compound  symmetry  system  observed  theory  remark  result
GaCsS<sub>2</sub>-mC16 (001)  -  16.6 Å thick film  -  MACE-MPA-0 (machine-learned potential)  -  surface formation energy 0.37 J/m²
Al3N2P  P3m1  neutral Al vacancy (site 3 of 6), 36-atom cell  -  PBE  -  average DOS within approximately ±0.4 eV of the Fermi level 0.175 states/eV per atom
zinc blende gallium mononitride (110)  -  7.9 Å thick film  GaN (P63mc): ionisation energy = 7.5 eV (p-type; sum of electron affinity and band gap)  PBE0@PBE  -  ionisation energy 7.02 eV
monoclinic InScY<sub>2</sub>N<sub>4</sub>  #12  Mg<sub>In</sub> defect, site fraction 1/4  -  r2SCAN+SOC  doubtful: it includes the strain energy of another functional's geometry  substitutional energy -0.56 eV
rhombohedral ScBiSe<sub>2</sub>Te  #160  2D slab, 2-layer  -  optB88-vdW  doubtful  ionisation energy 6.03 eV
monoclinic Al<sub>6</sub>NbHf  #12  -  -  PET-MAD-S 1.6 (machine-learned potential)  without LO-TO splitting  maximum zone-center phonon frequency (no LO-TO splitting) 340 1/cm
trigonal Sn<sub>3</sub>SSe<sub>5</sub>  #156  Cl<sub>S</sub> defect, site fraction 1/4  -  PBE+D3(BJ)  doubtful  substitutional energy -0.48 eV
Al<sub>2</sub>CuMg  -  slab cut parallel to the (001) plane, with a thickness of about 11 Å  -  PBEsol  doubtful  average DOS within approximately ±0.2 eV of the Fermi level 0.463 states/eV per atom
ordered W₀.₅Mo₀.₅InAs  C2/m  -  -  r²SCAN  doubtful: it includes the strain energy of another functional's geometry  enthalpy of formation 0.24 eV/atom
orthorhombic BiCuS<sub>2</sub> (100)  #62  6.2 Å thick film  -  PBEsol  -  ionisation energy 4.23 eV
rhombohedral elemental bismuth (0001)  -  3.9 Å thick film  -  LDA  -  ionisation energy 4.96 eV
orthorhombic zirconium orthogermanate (010)  #65  10.1 Å thick film  -  PBE  -  average nearest-neighbor distance 1.964 Å; height difference between the highest and lowest nuclei in the film 9.264 Å; shortest interatomic distance d<sub>min</sub> 1.871 Å
monoclinic Al<sub>2</sub>GaInO<sub>6</sub>  #8  -  -  LAK  doubtful: it includes the strain energy of another functional's geometry  enthalpy of formation -2.66 eV/atom
hexagonal Pt<sub>3</sub>Pa (0001)  #194  10.1 Å thick film  -  r2SCAN+SOC  -  average DOS within approximately ±0.2 eV of the Fermi level 0.671 states/eV per atom
monoclinic ordered In<sub>0.75</sub>Ga<sub>0.25</sub>As (010)  #8  8.5 Å thick film  bulk In0.75Ga0.25As (alloy, F-43m): band gap = 0.57 eV (13 K, photoluminescence)  PBEsol  -  calculated band gap E<sub>g</sub> 0.92 eV
MoSTe  -  P substituting for S in a sheet, 8.33% P  -  revPBE  doubtful  EA 4.10 eV
L10 NiCu  P4/mmm  (110) surface, 10.3 Å film  -  PET-OMat-S (machine-learned potential)  -  surface formation energy 2.04 J/m²
rhombohedral YLiSe<sub>2</sub>  #166  Zr<sub>Y</sub> defect, 25% Zr doping  -  HSE03  doubtful  total spin magnetic moment of the cell 0.250 μB; largest atomic spin magnetic moment 0.147 μB
trigonal Sn<sub>2</sub>CuPt (10-10)  #164  7.1 Å thick film  -  PBE  -  average DOS within approximately ±0.2 eV of the Fermi level 0.442 states/eV per atom
PtZn  -  slab cut parallel to the (001) plane, thickness ≈ 7 Å, Al substituted for the outermost Pt  -  PBE  doubtful  average DOS within approximately ±0.2 eV of the Fermi level 0.324 states/eV per atom
rock salt lead monoselenide  -  -  bulk modulus = 54 GPa (cubic, from elastic constants)  PET-OMat-S (machine-learned potential)  -  compression modulus 42 GPa
trigonal Zr<sub>2</sub>HfN<sub>3</sub>  #164  -  -  PBE  doubtful: it includes the strain energy of another functional's geometry  enthalpy of formation -1.81 eV/atom
InGaN2  P-4m2  Ge substituting for Ga, under -2% of biaxial strain in the (001) plane, 1 in 8  -  PBEsol  doubtful: it includes the strain energy of another functional's geometry  substitutional energy 0.80 eV
rock salt titanium(III) nitride  #225  -  -  revTPSS  -  average DOS within approximately ±0.4 eV of the Fermi level 0.410 states/eV per atom